We ran DFT-r2SCAN on In3AlBi4 (space group P-43m) and found that its shear modulus is 19 GPa and its Young's modulus is 48 GPa.
When SrSnI4 (space group C2/m) is calculated with Boltzmann equation in r2SCAN+rVV10 (remark: relaxed again to an a axis 7% shorter than its try's), the share of the lattice thermal conductivity that is tunnelling between modes at 300 K by the Boltzmann equation in r2SCAN is 12.60 %, the ratio of the best direction's lattice thermal conductivity to the worst's at 300 K by the Boltzmann equation in r2SCAN is 2.95, the lattice thermal conductivity in its worst direction at 300 K by the Boltzmann equation in r2SCAN is 0.32 W/(m K), the mean width of the phonons, as a share of their frequency, at 300 K by the Boltzmann equation in r2SCAN is 5.51 % and the mean lattice thermal conductivity at 300 K by the Boltzmann equation in r2SCAN is 0.68 W/(m K).
We ran r2SCAN+rVV10 on Cu2GeSeS2 (space group Cc) and found that its volume is 19 Å³/atom.
When ZnTiF6 (space group R-3) is calculated with Boltzmann equation in the hybrid HSE06 (remark: relaxed again to a volume 11% larger than its try's), the share of the lattice thermal conductivity that is tunnelling between modes at 300 K by the Boltzmann equation in HSE06 is 24.14 %, the ratio of the lattice thermal conductivity in HSE06 at 300 K in the best direction to that in the worst is 1.13, the lattice thermal conductivity in HSE06 at 300 K in the worst direction is 1.95 W/(m K), the mean width of the phonons, as a share of their frequency, in HSE06 at 300 K is 6.3 % and the mean lattice thermal conductivity at 300 K by the Boltzmann equation in HSE06 is 2.04 W/(m K).
When the (210) surface plane of HfIrGe (space group Pnma) is calculated with DFT-r2SCAN, the work function is 4.5 eV.
When K2CaP2O6 (space group C2/m) is calculated with DFT-r2SCAN, the net magnetic moment is 0.0 μB/atom.
When Ta2AuAl3 (space group P6_3/mmc) is calculated with DFT-r2SCAN, the formation energy is -0.4 eV/atom.
We ran DFT-r2SCAN on Sc2OSe2 (space group C2/m) and found that its volume is 20 Å³/atom.
When CuHgInTe3 (space group Cc) is calculated with r2SCAN with independent particles and HSE06's gap, where absorption reaches 1 per μm, the photon energy at which absorption reaches 1 per μm is 0.83 eV.
We ran DFT-r2SCAN on the (100) surface of Sr3Mg7Ga4 (space group C2/m) and found that its surface energy is 0.8 J/m2.
We ran DFT-r2SCAN on Li4MgAu (space group P3m1) and found that its formation energy is -0.3 eV/atom.
We ran DFT-r2SCAN on Ba2GaGeN (space group P2_1/m) and found that its volume is 27 Å³/atom. In the lab, it shows a volume of 26.90 Å³/atom (diffraction).